Computed values

1. monoclinic MnSbSe2I (C2/m): DFT-PBE ΔH_f -0.35 eV atom⁻¹
2. Ba3Fe2O6 (I4/mmm): DFT (r2SCAN) largest atom-resolved magnetic moment 3.57 Bohr magnetons, μ_0M_s 0.00 T, ferromagnetic stabilization energy relative to the lowest competing magnetic order -227 meV per magnetic atom
3. hexagonal AgRbS (P-6m2): r2SCAN+rVV10 density 4.72 g/cm^3, ΔE vs. competing phases 9 meV per atom, E_coh 3.13 eV atom⁻¹
4. hexagonal AgSrSb (P63/mmc): hybrid DFT (HSE06) theoretical energy gap 0.48 eV
5. orthorhombic NbAlCl8 (Cmcm): r2SCAN+D4 magnitude of the lattice energy 88.8 kJ mol⁻¹
6. monoclinic VRuO2F6 (P21): r2SCAN+U volume per atom 12.8 Å³ per atom
7. cubic Mn2Cs3O5 (I213): r2SCAN+U net magnetization 0.70 μ_B/atom
8. ErS (Fm-3m): DFT (r2SCAN) volume per atom 20.1 Å³ per atom; vs experiment: volume = 20.15 Å³/atom (diffraction)
9. monoclinic TcCu2O4Cl3 (C2): DFT (r2SCAN) net magnetization 0.00 μ_B/atom
10. monoclinic ThBiOF5 (P21/m): DFT (r2SCAN) ΔH_f -3.46 eV atom⁻¹
11. monoclinic TaMn4S8 (Cm): DFT (r2SCAN) net magnetization 0.08 μ_B/atom
12. tetragonal MgNa2H4 (I4/mmm): r2SCAN+rVV10 density 1.46 g/cm^3, ΔE vs. competing phases 18 meV per atom, E_coh 2.22 eV atom⁻¹
13. tetragonal InZn2LiTe4 (I-42m): DFT (r2SCAN) ΔH_f -0.67 eV atom⁻¹
14. trigonal Os3ReB2 (P3m1): DFT (r2SCAN) density 18.49 g/cm^3, ΔE vs. competing phases 38 meV per atom, E_coh 7.58 eV atom⁻¹, density of states at the Fermi energy 0.35 per eV per atom
15. MnTi5Sb2O16 (Pmmm): r2SCAN+U largest atom-resolved magnetic moment 4.02 Bohr magnetons, μ_0M_s 0.00 T, ferromagnetic stabilization energy relative to the lowest competing magnetic order -6 meV per magnetic atom
16. tetragonal thorium tetraboride (P4/mbm): DFT (r2SCAN) bulk modulus B 204 GPa
17. rhombohedral sodium thioantimonate (R3c): DFT-PBE net magnetization 0.00 μ_B/atom
18. trigonal MgBaAsH (P31m): the Wannier-Mott model (on r2SCAN's masses and permittivity) theoretical binding energy of the exciton associated with the optical gap 0.07 eV
19. tetragonal USi2B2 (P4/mmm): DFT (r2SCAN) density 8.33 g/cm^3, ΔE vs. competing phases 92 meV per atom, E_coh 5.75 eV atom⁻¹, density of states at the Fermi energy 0.46 per eV per atom
20. cubic double perovskite BiNaRb2F6: DFT (r2SCAN) density 4.73 g/cm^3, E_coh 3.85 eV atom⁻¹
21. spinel V2FeO4: r2SCAN+U density 4.83 g/cm^3, ΔE vs. competing phases -35 meV per atom; vs experiment: density = 4.86 g/cm³ (spinel, X-ray density)
22. V2O3F4 (P-1): r2SCAN+U volume per atom 12.5 Å³ per atom
23. tetragonal MnB2O4 (I-4), start: HSE06: G0W0@HSE06 G₀W₀(HSE06) fundamental gap 7.62 eV, minimum spin-conserving direct band gap (HSE06+G0W0) 8.28 eV, CBM spin splitting ΔE_CBM (G₀W₀/HSE06) 0.00 eV, VBM exchange splitting ΔE_ex (G₀W₀/HSE06) 0.00 eV
24. tetragonal WSrK2O5 (P4/nmm): DFT (r2SCAN) net magnetization 0.00 μ_B/atom
25. B2 rhodium aluminide: DFT-PBE net magnetization 0.00 μ_B/atom
26. rhombohedral AuSiP (R3m): r2SCAN+rVV10 volume per atom 20.0 Å³ per atom
27. LaEuOF3 (P4/nmm): DFT (r2SCAN) volume per atom 16.2 Å³ per atom
28. Lu2CCl2 (R-3m): r2SCAN+rVV10 theoretical difference between the minimum direct gap and the fundamental band gap of the freestanding monolayer 0.14 eV, monolayer ionization potential 5.85 eV, ΔE_vac across an isolated layer 0.00 eV, theoretical bandgap difference ΔE_g (isolated layer minus bulk crystal) 0.03 eV, areal magnetization of an isolated monolayer 0 μB per nm²
29. monoclinic PdNa2Te2 (C2/m): DFT (r2SCAN) volume per atom 28.1 Å³ per atom
30. hexagonal Co3Mo3Nb (P-6m2): r2SCAN+rVV10 density 9.71 g/cm^3, E_coh 5.63 eV atom⁻¹, density of states at the Fermi energy 0.681 per eV per atom
31. Cs2AgCuBr6 (I4/mmm): r2SCAN+rVV10 volume per atom 29.8 Å³ per atom
32. tetragonal NiPa3As6 (P4/nmm): DFT (r2SCAN) density 9.82 g/cm^3, ΔE vs. competing phases 22 meV per atom, E_coh 5.09 eV atom⁻¹, density of states at the Fermi energy 0.48 per eV per atom